DFT results

## C3InLuN6 in R3
r2SCAN results
V/N: 14.6 Å³/atom

## stannite Cu2HgSiTe4 in I-42m, -1% uniaxial deformation along [100]
PBEsol results
V/N: 27.3 Å³/atom

## AuCsMnTe2 in Cmme, parallel spin alignment
LDA+U results
V/N: 32.2 Å³/atom

## Al2In4Y3 in C2/m
r2SCAN results
V/N: 23.7 Å³/atom

## AsLa4SSe2 in Fmmm
SevenNet-l3i5 (machine-learned potential) results
V/N: 27.9 Å³/atom

## Y4PtNi3 in I4/mmm
PBEsol results
V/N: 19.1 Å³/atom

## Mg5Sr in P6/mmm
HSE06 results
V/N: 28.1 Å³/atom

## tin dioxide in Fd-3m
MACE-MPA-0 (machine-learned potential) results
V/N: 15.4 Å³/atom
lab value: SnO2 (P42/mnm): volume 11.91 Å³/atom (diffraction)

## Cd2OSe in I-42d, at 8 GPa
r2SCAN results
V/N: 19.9 Å³/atom

## C22H24S4 in P-1
rVV10 results
remark: doubtful: the cell isn't fully relaxed
V/N: 9.8 Å³/atom
lab value: volume 10.50 Å³/atom (293 K, diffraction)

## Y3PdNiCuSi3 in P-6, -2.4% biaxial strain in the (0001) plane
CHGNet 0.3.0 (machine-learned potential) results
V/N: 17.6 Å³/atom

## HfReS2Se2 in P-3m1
rVV10 results
V/N: 22.1 Å³/atom